{"compound": "In3NPAs", "space_group": "Imm2", "method": "PET-MAD-S 1.6+D3(BJ) (machine-learned potential)", "V/N [Å^3/atom]": 22}
{"compound": "In2AlP2Sb", "space_group": "Imm2", "system": "+2% [001] uniaxial strain", "method": "DFT (PBEsol)", "V/N [Å^3/atom]": 27}
{"compound": "Ni3Cu3Sn2", "space_group": "Pm", "system": "+1% [100] uniaxial strain", "method": "PET-MAD-S 1.6 (machine-learned potential)", "V/N [Å^3/atom]": 13}
{"compound": "CaBiO3", "space_group": "P2_1/c", "method": "r2SCAN meta-GGA", "V/N [Å^3/atom]": 14}
{"compound": "ZnIn2", "space_group": "I4/mcm", "system": "+0.8% [001] uniaxial strain", "method": "AM05", "V/N [Å^3/atom]": 22}
{"compound": "InGa2N3", "space_group": "C222", "method": "DFT (PBEsol)", "V/N [Å^3/atom]": 13}
{"compound": "Ba2TiSnO6", "space_group": "P4/mmm", "method": "PBEsol+U", "V/N [Å^3/atom]": 14}
{"compound": "B2NP", "space_group": "Cm", "system": "under biaxial strain of +0.75% in the (001) plane", "method": "GFN1-xTB (tight binding)", "V/N [Å^3/atom]": 9}
{"compound": "Te", "space_group": "P3_121", "method": "r2SCAN+D4", "V/N [Å^3/atom]": 35, "experiment": "volume 33.94 Å³/atom (diffraction)"}
{"compound": "MnCoAs", "space_group": "P4/nmm", "system": "under biaxial strain of -1% in the (001) plane", "method": "MACE-MPA-0 (machine-learned potential)", "V/N [Å^3/atom]": 14}
{"compound": "PbSi3C2Ge2", "space_group": "P3m1", "method": "DFT-LDA", "V/N [Å^3/atom]": 16}
{"compound": "ordered Ge0.25Si0.75", "space_group": "P2/m", "system": "under biaxial strain of -1.6% in the (100) plane", "method": "Tersoff (force field)", "V/N [Å^3/atom]": 20}
{"compound": "SnSi2Ge3", "space_group": "P3m1", "method": "DFT (PBE)", "V/N [Å^3/atom]": 25}
{"compound": "defect chalcopyrite ZnGa2S4", "space_group": "I-4", "system": "under biaxial strain of -1% in the (001) plane", "method": "AM05", "V/N [Å^3/atom]": 21}
{"compound": "ordered InP0.25As0.25Sb0.5", "space_group": "P1", "method": "PET-OMat-S (machine-learned potential)", "V/N [Å^3/atom]": 32}
{"compound": "LaLuAl2O6", "space_group": "I-42m", "method": "PET-OMAD-S (machine-learned potential)", "V/N [Å^3/atom]": 10}
{"compound": "Cs2SBr3I3", "space_group": "R3m", "method": "DFT (PBEsol)", "V/N [Å^3/atom]": 36}
{"compound": "NaAg4Sb2", "space_group": "R-3m", "method": "r2SCAN meta-GGA", "V/N [Å^3/atom]": 23}
{"compound": "In2GaAlAs4", "space_group": "Pmm2", "system": "+3.6% biaxial strain in the (010) plane", "method": "DFT (PBEsol)", "V/N [Å^3/atom]": 27}
{"compound": "Au", "space_group": "Im-3m", "method": "PET-OMat-S (machine-learned potential)", "V/N [Å^3/atom]": 18, "experiment": "Au (Fm-3m): volume 16.88 Å³/atom (293 K, diffraction)"}
{"compound": "ordered PtSi0.25Ge0.75", "space_group": "R3", "method": "PET-OMat-S (machine-learned potential)", "V/N [Å^3/atom]": 16}
{"compound": "InGa5As6", "space_group": "R3", "method": "DFT (PBEsol)", "V/N [Å^3/atom]": 24}
{"compound": "LiMgPtSn", "space_group": "F-43m", "method": "r2SCAN meta-GGA", "V/N [Å^3/atom]": 17, "experiment": "volume 16.36 Å³/atom (diffraction)"}
{"compound": "PtCoNi6", "space_group": "R-3m", "method": "SCAN", "V/N [Å^3/atom]": 11}